{"formula": "monoclinic Li4TiCO6", "sg": "C2", "case": "biaxial ε∥ = -1%, (001) plane", "xc": "r2SCAN", "mh* (harmonic average over directions) [m0]": 2.122, "E_strained − E_unstrained [meV atom⁻¹]": 0.815, "mean biaxial stress (tension positive) [GPa]": -1.332}
{"formula": "Sn4S3Se", "case": "two-dimensional crystal", "xc": "rev-vdW-DF2", "VBM depth below vacuum [eV]": 4.49}
{"formula": "tetragonal RuCoVSi6", "sg": "I4mm", "xc": "PBE", "volume per atom [Å³/atom]": 14.2}
{"formula": "InGaAl2N4", "sg": "P-42m", "xc": "optB86b-vdW", "frequency of the lowest Γ-point optical mode (negative values denote imaginary frequencies) [cm^-1]": 152.3}
{"formula": "rhombohedral BiAlO3", "sg": "R3c", "case": "uniaxially strained by -1.2% along [0001]", "xc": "PET-MAD-S 1.6 (machine-learned potential)", "E_strained − E_unstrained [meV atom⁻¹]": 1.186, "uniaxial stress (tension positive) [GPa]": -2.872}
{"formula": "beta-WB", "sg": "Cmcm", "case": "+1.5% uniaxial strain along [001]", "xc": "r2SCAN", "volume per atom [Å³/atom]": 10.4, "experiment": "unstrained WB (I41/amd): volume 10.27 Å³/atom (diffraction)"}
{"formula": "CuAu-ordered GaAlN2", "sg": "P-4m2", "case": "-3% uniaxial strain along [001]", "xc": "revTPSS", "E_strained − E_unstrained [meV atom⁻¹]": 4.796, "uniaxial stress (tension positive) [GPa]": -4.337}
{"formula": "tetragonal Cu2BC2", "sg": "I4/mmm", "xc": "PBE", "formation energy per atom [eV/atom]": 0.91}
{"formula": "InGaNSb", "sg": "Pmm2", "xc": "MS2", "formation energy per atom [eV/atom]": 0.09}
{"formula": "tetragonal Na3Cl2F", "sg": "I4/mmm", "xc": "PBEsol", "theoretical density [g/cm3]": 2.290, "nearest-neighbor distance averaged over all atoms [Å]": 2.480, "cell parameter a [Å]": 3.823, "unit-cell edge length c [Å]": 15.77, "average distance from the Na site to its first coordination shell [Å]": 2.592}
{"formula": "hexagonal WHfTe4", "sg": "P-6m2", "case": "at a pressure of 4 GPa", "xc": "rev-vdW-DF2", "cell parameter a [Å]": 3.601, "unit-cell edge length c [Å]": 13.47, "theoretical density [g/cm3]": 9.575, "nearest-neighbor distance averaged over all atoms [Å]": 2.787, "average Hf-site bond length (6 nearest neighbors) [Å]": 2.836}
{"formula": "trigonal SiGe", "sg": "P3m1", "case": "biaxial ε∥ = +1%, (0001) plane", "xc": "MACE-MPA-0 (machine-learned potential)", "frequency of the lowest Γ-point optical mode (negative values denote imaginary frequencies) [cm^-1]": 63.15}
{"formula": "orthorhombic MgZnF4", "sg": "Cmmm", "case": "uniaxially strained by -0.8% along [010]", "xc": "PBE", "volume per atom [Å³/atom]": 11.9}
{"formula": "orthorhombic Nb2CN", "sg": "Cmmm", "case": "Cmmm configuration", "xc": "WC", "mean density of states in a window of roughly ±0.4 eV centred on EF [states/eV per atom]": 0.398}
{"formula": "monoclinic Ge2STe", "sg": "Pm", "xc": "MACE-MPA-0 (machine-learned potential)", "volume per atom [Å³/atom]": 25.2}
{"formula": "Ge5Si", "sg": "Imm2", "xc": "MACE-MPA-0 (machine-learned potential)", "volume per atom [Å³/atom]": 22.8}
{"formula": "BeLa3PS4", "sg": "P-43m", "case": "+2% biaxial strain in the (001) plane, other dimensions held", "xc": "PBEsol", "E_strained − E_unstrained [meV atom⁻¹]": 9.084, "mean biaxial stress (tension positive) [GPa]": 2.883}
{"formula": "orthorhombic NbWO4", "sg": "Pmn2_1", "case": "sheared by +3% between the [100] and [001] axes", "xc": "r2SCAN", "nearest-neighbor distance averaged over all atoms [Å]": 1.985, "shortest O–neighbor distance in the first coordination shell [Å]": 1.962, "longest center-to-vertex distance in the O coordination polyhedron [Å]": 2.083}
{"formula": "rhombohedral NaLi6Sc", "sg": "R-3m", "xc": "PET-OMat-S (machine-learned potential)", "volume per atom [Å³/atom]": 22.1}
{"formula": "orthorhombic Hf2TiO6", "sg": "Immm", "case": "at a pressure of 2 GPa", "xc": "PBEsol", "cell parameter a [Å]": 3.517, "cell length b [Å]": 4.950, "unit-cell edge length c [Å]": 10.44, "theoretical density [g/cm3]": 9.148, "nearest-neighbor distance averaged over all atoms [Å]": 2.108, "shortest Ti–neighbor distance in the first coordination shell [Å]": 2.086}
{"formula": "L10 CoPt", "sg": "P4/mmm", "case": "antiferromagnetic order between adjacent (100) planes", "xc": "rSCAN", "magnetic moment per atom [μ_B/atom]": 0.00, "experiment": "CoPt (P4/mmm): net moment 1.2 μB/atom"}
{"formula": "monoclinic TaSnPt2S8", "sg": "P2/m", "xc": "rev-vdW-DF2", "mean density of states in a window of roughly ±0.4 eV centred on EF [states/eV per atom]": 0.467}
{"formula": "cubic AuS", "sg": "F-43m", "xc": "PBEsol", "speed of sound (longitudinal, polycrystalline) [km/s]": 3.345, "isotropic aggregate VS [km/s]": 0.884, "elastic Debye temperature θD [K]": 108.0}
{"formula": "LiCuIBr", "sg": "P3m1", "xc": "PBEsol", "static dielectric constant": 6.2}
{"formula": "orthorhombic BaSrHfTiO6", "sg": "Pmmm", "case": "-3% strain along [001], no Poisson relaxation", "xc": "PBE0+D3(BJ)", "calculated direct band gap [eV]": 4.714}
{"formula": "hcp Cu", "case": "biaxial ε∥ = +2.25%, (10-10) plane", "xc": "LDA", "mean density of states in a window of roughly ±0.2 eV centred on EF [states/eV per atom]": 0.308, "avg. Fermi velocity vF [10⁵ m/s]": 10.16, "E_strained − E_unstrained [meV atom⁻¹]": 9.856, "mean biaxial stress (tension positive) [GPa]": 5.908}
{"formula": "Li2MnSiO4", "sg": "Fmm2", "xc": "MS2", "highest spin moment of any atom [μB]": 4.318}
{"formula": "Mn3AlC", "sg": "Pm-3m", "xc": "WC", "magnetic moment per atom [μ_B/atom]": 0.73, "experiment": "saturation moment per atom 0.756 μB"}
{"formula": "cubic Sc3BPb", "sg": "Pm-3m", "xc": "HSE06", "calculated bandgap energy [eV]": 0.00}
{"formula": "tetragonal TiNb3CN3", "sg": "P4/mmm", "case": "biaxial ε∥ = -1%, (001) plane", "xc": "PET-OMat-S (machine-learned potential)", "volume per atom [Å³/atom]": 10.7}
{"formula": "rhombohedral Sr2LaRuO6", "sg": "R-3", "case": "biaxial ε∥ = -1.5%, (11-20) plane", "xc": "PBE", "magnetic moment per atom [μ_B/atom]": 0.30}
{"formula": "Mg5ZnSe6", "sg": "Cmmm", "xc": "MACE-MPA-0 (machine-learned potential)", "remark": "without LO-TO splitting", "highest-frequency Γ mode without LO–TO splitting [cm^-1]": 208}